Simulation summary

| crystal | space group | system | theory | remark | result | observed |
|---|---|---|---|---|---|---|
| LiSiNO | Pca21, orthorhombic | - | DFT (PBEsol) | - | a 5.197 angstrom; b-axis lattice constant 6.367 angstrom; c lattice constant 4.750 angstrom | a = 5.199, b = 6.389, c = 4.74 Å (on the paper's own axes) |
| hafnium(IV) oxide | P42/nmc, tetragonal | Ta at the Hf position, under -2% of biaxial strain in the (001) plane, 1 in 8 | DFT (r2SCAN) | - | theoretical largest energy gap near the Fermi level 3.970 eV; theoretical energy of the lowest unoccupied state relative to the highest occupied state 0.202 eV | HfO2 (phase not stated): band gap = 6.0 eV (gate oxide) |
| sodium silver chloride (Na3Ag2Cl5) | Immm, orthorhombic | (010) surface, 11.0 Å film | PBE+D3(BJ) | - | electron affinity (EA) 3.0 eV | - |
| TaSiC2 | P3m1, trigonal | Ti at the Ta position (site 1 of 2), under +1.5% of biaxial strain in the (0001) plane (on the ordered crystal's own axes), 1 in 8 | DFT (PBE) | - | near-Fermi-level density of states (DOS, window half-width ≈ 0.4 eV) 0.236 states/eV per atom | - |
| rocksalt caesium chloride | Fm-3m, cubic | Te at the Cl position, 1 in 16 | WC | doubtful: it includes the strain energy of another functional's geometry | substitution energy E_sub 3.9 eV | - |
| KTiPBr (11-20) surface | R3m, rhombohedral | 7.5 Å film | DFT (LDA) | doubtful: the cells may differ in a second way, such as a distortion that only some of them made, so their differences needn't come from the stated change | largest local spin magnetic moment μ_spin 0.000 μ_B | - |
| Co-Ni compound CoNi2 | C2/m, monoclinic | - | PET-OMat-S (machine-learned potential) | - | formation energy from the elements 0.0 eV per atom | - |
| Ga2AsP | P3m1, trigonal | neutral Ga-on-P antisite defect (site 2 of 3), 36-atom cell | DFT (PBEsol) | doubtful | total spin magnetic moment of the cell 0.237 μ_B; largest local spin magnetic moment μ_spin 0.034 μ_B | - |
| AuAg | R-3m | Cd substituting for Au, 25% Cd | DFT (PBEsol) | - | near-Fermi-level density of states (DOS, window half-width ≈ 0.4 eV) 0.296 states/eV per atom | - |
| Ge4S2SeTe | Pm | - | DFT (LDA) | doubtful: the gap is so narrow that the bands may be crossed or inverted | theoretical Eg^dir 0.252 eV | - |
| CdZn5STe5 | P3m1, trigonal | In at the Cd position, 1 in 4 | hybrid DFT (HSE06) | - | theoretical energy of the lowest unoccupied state relative to the highest occupied state 0.000 eV | - |
| tin(IV) oxide | - | (100) film, about 7 Å thick | PBE0@PBE | - | theoretical Eg^dir 3.843 eV | - |